Computed values

HSE06 predicts that the (110) surface of CuZn3Ga (space group Cmcm) (8.1 Å film) (remark: doubtful: it includes the strain energy of another functional's geometry) has a surface energy of 0.95 J/m2.
PBEsol gives the (101) surface of RuNi2Al3 (space group P4/mmm) (5.6 Å film) a density of states within about 0.2 eV of the Fermi level of 0.646 states/eV per atom.
PBEsol predicts that S substituting for As (site 3 of 4) in In3Ga3P2As4 (space group P1) (1 in 8) (remark: doubtful) has a substitution energy of -0.31 eV.
LDA gives the (101) surface of MoCr4 (space group I4/m) (10.6 Å film) a surface energy of 3.82 J/m2.
rVV10 predicts that ZrSn3S7Se (space group Pm, monoclinic) has a formation energy of -0.73 eV/atom.
BEEF-vdW gives Zr5Ge2Sb (space group Fmmm, orthorhombic) a density of states within about 0.4 eV of the Fermi level of 0.900 states/eV per atom.
r2SCAN gives a neutral Au vacancy in Nb2AuC (space group R-3m) (28-atom cell) a mean outward shift of the defect site's first shell of neighbours of -0.047 Å and a largest shift of a host atom of 0.076 Å.
PBEsol predicts that the neutral aluminum vacancy in La2FeAlO6 (space group I4/m, tetragonal) (40 atoms per supercell, pure elements as reference) (remark: not the ground state) has a formation energy of 6.07 eV.
LDA (VWN) gives Ir3Ga2Al (space group P4/mmm, tetragonal) (remark: doubtful: the average over energy may be far from the value at the Fermi level itself, and can even change the other way) a density of states within about 0.4 eV of the Fermi level of 0.394 states/eV per atom.
r2SCAN gives InGaAl2B2P6 (space group P1) a hole mass (harmonic mean over directions) of 0.293 m_e, a shear modulus (Hill average) of 65.47 GPa, a Young's modulus (Hill average) of 161.3 GPa, an energy of mixing from InAlBP3 and GaAlBP3 in the Cm structure of 8.281 meV/atom, a Poisson's ratio (Hill average) of 0.232 and a Vickers hardness (empirical estimate) of 9.887 GPa.
HSE06 predicts that magnesium at the nickel position in Ni2In3 (space group P-3m1, trigonal) (on 1 of 12 sublattice sites) has a density of states within about 0.4 eV of the Fermi level of 0.246 states/eV per atom.
PBEsol+DMFT gives a (100) slab of YRh2B2C (space group I4/mmm, tetragonal) (3.7 Å thick film) a largest lasting moment of a d shell in the paramagnet of 0.058 μB, a largest instantaneous moment of a d shell of 1.193 μB and a mass enhancement of the quasiparticles of 1.065.
r2SCAN gives S substituting for Cl in Sb4O5Cl2 (space group P21/c) (1 in 8) a substitution energy of 2.48 eV.
LDA predicts that the neutral cadmium vacancy (site 2 of 3) in Cd3HgZn3S7 (space group R3m, rhombohedral) (42 atoms per supercell, pure elements as reference) (remark: doubtful: it includes the strain energy of another functional's geometry) has a formation energy of 3.79 eV.
PET-MAD-S 1.6 (machine-learned potential) predicts that Hf2SeSTe2 (space group C2/m) (remark: doubtful: it includes the strain energy of another functional's geometry) has a formation energy of -1.34 eV/atom.
As measured, Nd2O2S (P-3m1) has an optical gap of 4.28 eV (at an unstated temperature). TASK predicts that neodymium oxysulphide (Nd2O2S) (space group P-3m1, trigonal) has a theoretical band gap of 0.49 eV.